Simulation summary

At the LAK level, potassium tetrahydridozincate in #139 shows a volume of 14.4 Å³ per atom.
According to SG4, Ag2MgGeSe3Te in #8 has a volume of 26.5 Å³ per atom.
According to r2SCAN, Fe6IrGa in #166 has a volume of 12.5 Å³ per atom.
Experimentally, SrSi2 (I41/amd) has a volume of 22.63 Å³/atom (diffraction). According to TM, β-strontium disilicide has a volume of 22.0 Å³ per atom.
At the PET-MAD-S 1.6+D3(BJ) (machine-learned potential) level, C4H12Cl2PtS2 in P21/c (at 1 GPa) shows a volume of 10.5 Å³ per atom.
At the HSE06 level, NiAgPd2Au2 in #156 (remark: doubtful) shows a volume of 16.0 Å³ per atom.
At the PBEsol level, B3AlN4 in #38 shows a volume of 7.0 Å³ per atom.
According to r2SCAN, TiNiGe in P4/nmm has a volume of 13.9 Å³ per atom.
According to HSE06, CaAgAuSiTe3Se in #1 has a volume of 30.7 Å³ per atom.
According to PBEsol, Cu2SiSe3 in #9 (-2.4% (010) biaxial strain) has a volume of 19.8 Å³ per atom.
At the r2SCAN level, BaMgAgGa in R3m (+2.4% uniaxial strain along [0001]) shows a volume of 28.9 Å³ per atom.
At the WC level, MgHgZn3Se5 in #44 shows a volume of 24.3 Å³ per atom.